CuNb2S4 (space group P3m1) / r2SCAN+rVV10 / bulk modulus B$_{0}$: 70 GPa
monoclinic SrBi$_{2}$W$_{4}$O$_{16}$ (space group C2/c) / r2SCAN+rVV10 / bulk modulus B$_{0}$: 67 GPa
tetragonal SrAuZn$_{2}$Ge (space group I4mm) / r²SCAN / bulk modulus B$_{0}$: 73 GPa
tetragonal TiGeO$_{4}$ (space group P$\bar{4}$2$_{1}$m) / r²SCAN / bulk modulus B$_{0}$: 243 GPa
Ba2Sr(PO4)2 (space group R-3m) / r²SCAN / bulk modulus B$_{0}$: 83 GPa
thiospinel CuTi$_{2}$S$_{4}$ / r²SCAN / bulk modulus B$_{0}$: 99 GPa
orthorhombic H$_{6}$SiC$_{3}$ONF$_{5}$ (space group Pnma) / r²SCAN / bulk modulus B$_{0}$: 6 GPa
tetragonal LiHg$_{2}$GaS$_{4}$ (space group I$\bar{4}$) / r2SCAN+rVV10 / bulk modulus B$_{0}$: 55 GPa
zincblende magnesium selenide / r²SCAN / bulk modulus B$_{0}$: 50 GPa [experiment: MgSe (Fm-3m): bulk modulus = 62.8 GPa (powder, energy-dispersive X-ray diffraction under pressure)]
tetragonal FeIr$_{8}$ (space group I4/mmm) / r²SCAN / bulk modulus B$_{0}$: 344 GPa
hexagonal RbScO$_{2}$ (space group P6$_{3}$/mmc) / r²SCAN / bulk modulus B$_{0}$: 106 GPa
tetragonal HfV$_{2}$O$_{6}$ (space group P4$_{2}$/mnm) / r2SCAN+U / bulk modulus B$_{0}$: 243 GPa
tetragonal Sr$_{2}$OTe (space group P4/nmm) / r2SCAN+rVV10 / bulk modulus B$_{0}$: 49 GPa
orthorhombic Nb$_{2}$CuSi$_{2}$ (space group Immm) / r2SCAN+rVV10 / bulk modulus B$_{0}$: 202 GPa
triclinic Tl$_{2}$GeS$_{3}$ (space group P$\bar{1}$) / r2SCAN+rVV10 / bulk modulus B$_{0}$: 22 GPa
orthorhombic copper niobate (space group Pbcn) / r2SCAN+U / bulk modulus B$_{0}$: 142 GPa
CaYBiSe4 (space group P2/m) / r2SCAN+rVV10 / bulk modulus B$_{0}$: 45 GPa
rhombohedral barium phosphate (space group R$\bar{3}$m) / r2SCAN+rVV10 / bulk modulus B$_{0}$: 87 GPa
Ba2RhGe (space group P21/m) / r²SCAN / bulk modulus B$_{0}$: 34 GPa
rhombohedral Ti$_{5}$CO$_{2}$N$_{2}$ (space group R$\bar{3}$m) / r²SCAN / bulk modulus B$_{0}$: 253 GPa
lacroixite (NaAl(PO$_{4}$)F) / r2SCAN+rVV10 / bulk modulus B$_{0}$: 123 GPa
rhombohedral Zr$_{3}$Co$_{8}$Cu (space group R3m), treated as non-magnetic / r²SCAN / bulk modulus B$_{0}$: 206 GPa
monoclinic MoTe$_{2}$O$_{7}$ (space group P2$_{1}$/c) / r²SCAN / bulk modulus B$_{0}$: 29 GPa
orthorhombic cyanogen (space group Pbca) / r²SCAN / bulk modulus B$_{0}$: 5 GPa [experiment: C2N2 (Pnnm): bulk modulus = 365 GPa (single crystal, single-crystal XRD on decompression)]
Ni2In-type rubidium sulfide / r²SCAN / bulk modulus B$_{0}$: 20 GPa
gamma′-Fe4N (space group Pm-3m) / r²SCAN / bulk modulus B$_{0}$: 203 GPa [experiment: bulk modulus = 144.4 GPa (cubic, powder, 300 K, synchrotron XRD in diamond anvil cell)]
orthorhombic Ti$_{3}$NiO (space group Cmcm) / GGA-PBEsol / bulk modulus B$_{0}$: 190 GPa
Al4CO4 (space group Cmc21) / r²SCAN / bulk modulus B$_{0}$: 138 GPa
ScVO3 (space group Pnma) / r2SCAN+U / bulk modulus B$_{0}$: 202 GPa
trigonal Sr$_{2}$TeF$_{2}$ (space group P$\bar{3}$m1) / r²SCAN / bulk modulus B$_{0}$: 46 GPa
monoclinic Sc$_{2}$GeTe$_{4}$ (space group C2/m) / r2SCAN+rVV10 / bulk modulus B$_{0}$: 43 GPa
Fe4Ni3 (space group I4/mmm) / r²SCAN / bulk modulus B$_{0}$: 188 GPa